Calculations on the (001) surface of CdSbS2Cl (space group Pnma) (19.2 Å film) with HSE06 yield a computed minimum direct band gap of 1.656 eV.

Calculations on a freestanding sheet of zinc chloride (space group R-3m) (layer count 1) with GLLB-SC yield a computed minimum direct band gap of 7.309 eV.

In the lab, HgTe (F-43m) shows a band gap of 0.0 eV (300 K). Calculations on cinnabar mercury telluride with HSE06@PBE yield a computed minimum direct band gap of 1.232 eV.

Calculations on the (0001) beta-germanium nitride surface (space group P63/m) (film thickness 7.7 Å) with HSE06@PBE yield a computed minimum direct band gap of 2.062 eV.

Calculations on the (11-20) In2SiS surface (space group R3m) (film thickness 6.4 Å) with r2SCAN+rVV10 yield a computed minimum direct band gap of 0.583 eV.

Calculations on the (11-20) potassium hexafluoroarsenate surface (space group R-3) (film thickness 7.4 Å) with HSE06@PBE yield a computed minimum direct band gap of 8.123 eV.

When CdSe (P63mc) is measured, the band gap is 1.7 eV (bulk). With WC, we obtain for cadmoselite (cadmium selenide) a computed minimum direct band gap of 0.653 eV.

With PBE0@PBE, we obtain for a sheet of LiBiCl4 (space group C2/m) (1 layer) a computed minimum direct band gap of 4.859 eV.

Calculations on silver pertechnetate (space group I41/a) with r²SCAN yield a computed minimum direct band gap of 1.450 eV.

Calculations on the (100) surface of Ga2AlP3 (space group Imm2) (3.9 Å film) with PBEsol yield a computed minimum direct band gap of 2.058 eV.

Calculations on the (010) SnGeSiN4 surface (space group P21/m) (film thickness 4.7 Å) with HSE03 yield a computed minimum direct band gap of 0.768 eV.

When ZnSe (P63mc) is measured, the band gap is 2.8 eV (wurtzite, 300 K, direct). With PBEsol, we obtain for hexagonal zinc selenide a computed minimum direct band gap of 1.073 eV.

With PBEsol, we obtain for Cu2InAlO4 (space group C2/m) a computed minimum direct band gap of 1.176 eV.

With PBEsol, we obtain for the (001) rocksalt magnesium sulfide surface (space group Fm-3m) (film thickness 7.8 Å) a computed minimum direct band gap of 3.194 eV.

Calculations on a (110) slab of sinoite (disilicon dinitride oxide) (film thickness 14.2 Å) with HSE06@PBE yield a computed minimum direct band gap of 5.463 eV.

Experimentally, InSe (P-6m2) has an optical gap of 2.84 eV (film, 1 layer, 300 K, photoluminescence). Calculations on a freestanding sheet of ε-indium monoselenide (thickness of 2 layers) with PBE+D3 yield a computed minimum direct band gap of 1.046 eV.